Calculated properties

r2SCANh predicts that La2MoO6 [I-42m] (at p = 6 GPa) has a computed E_g^dir of 4.788 eV and a median optical excitation energy of 9.304 eV. Measurements on La2MoO6 (I-42m) at ambient pressure find a band gap of 3.65 eV (powder, absorption edge from reflection spectrum). DFT (r2SCAN) gives InGaMgO4 [R3m] a computed E_g^dir of 2.847 eV.